Calculated properties

formula & space group & method & volume per atom [Å³ per atom] & measured \\
\hline
Li$_{2}$CrCl$_{4}$ & Imma & r²SCAN+U & 20.5 & Li2CrCl4 (C2/c): volume = 20.39 Å³/atom (diffraction) \\
Mn$_{2}$CoIn & Imm2 & r²SCAN & 15.1 & - \\